When CuAu-ordered Ga0.5Al0.5N is calculated with PBE, the V/N is 11 Å^3/atom.

When orthorhombic GeSi2O6 (space group C222) (biaxial ε∥ = -2%, (100) plane) is calculated with LDA (remark: doubtful), the direction-averaged hole mass mh (harmonic mean) is 2.607 mₑ.

In the lab, GaP (F-43m) shows a band gap of 2.27 eV (zincblende, 300 K). We ran HSE06 on zinc-blende GaP and found that its calculated band-gap energy is 2.3 eV.

When trigonal Cd2AsBr (space group P3m1) (biaxial ε∥ = +1%, (0001) plane) is calculated with PBEsol, the E_strained − E_unstrained is 1.440 meV atom⁻¹ and the mean biaxial stress (tension positive) is 0.865 GPa.

We ran PBEsol on hexagonal NiMnP (space group P-62m) and found that its formation energy from the elements is -0.6 eV per atom.

Experiment gives unstrained Ni0.5Pt0.5 (alloy, Fm-3m) a saturation moment per atom of 0.22 μB (average moment per atom). When NiPt (space group Pm-3m) (on the lattice of NiAl) is calculated with PBE, the net magnetization is 0.0 Bohr magnetons per atom.

When tetragonal MgPbO2 (space group P4/nmm) is calculated with rev-vdW-DF2, the wavenumber of the lowest-lying optical phonon at the Brillouin zone centre (negative if imaginary) is -92.76 1/cm.

When trigonal ordered Cs0.5Rb0.5Cl (space group P-3m1) (biaxial ε∥ = +1%, (0001) plane) is calculated with MACE-MPA-0 (machine-learned potential), the V/N is 41 Å^3/atom.

When orthorhombic Ni2AuAg (space group Pmm2) (uniaxially strained by -1% along [100]) is calculated with PBEsol, the D(E) averaged from about 0.2 eV below to about 0.2 eV above EF is 1.170 states/eV per atom, the avg. Fermi velocity vF is 2.368 10⁵ m/s, the degree of spin polarisation around EF is -59.70 %, the largest atomic spin magnetic moment is 0.352 Bohr magnetons, the E_strained − E_unstrained is 0.769 meV atom⁻¹ and the uniaxial tensile stress (negative in compression) is -1.688 GPa.

We ran SevenNet-0 (machine-learned potential) on rock-salt MgO (+2.4% (001) biaxial strain, out-of-plane dimension fixed) and found that its E_strained − E_unstrained is 10.06 meV atom⁻¹ and its mean biaxial stress (tension positive) is 6.740 GPa.

We ran PBEsol on a 2D sheet of PbSeO3 and found that its direction-averaged hole mass mh (harmonic mean) is 2.246 mₑ.

We ran GLLB-SC on BiSbSe2Cl2 (space group P21/m) and found that its calculated band-gap energy is 2.4 eV.

When rhombohedral MgInAlO4 (space group R3m) is calculated with r2SCAN, the V/N is 11 Å^3/atom.

Experimentally, PdTe2 (P-3m1) has a volume of 23.90 Å³/atom (113 K, diffraction). When cubic PdTe2 (space group Pa-3) is calculated with PBEsol, the V/N is 24 Å^3/atom.

We ran r²SCAN+rVV10 on orthorhombic NbW3S8 (space group Pmm2) (uniaxially strained by +2.4% along [001]) and found that its calculated band-gap energy is 0.0 eV.

When rhombohedral ordered AlAs0.5Sb0.5 (space group R3m) (under uniaxial strain of +2% in the [11-20] direction, other dimensions fixed) is calculated with r²SCAN+D3(BJ), the calculated lowest direct bandgap is 0.750 eV.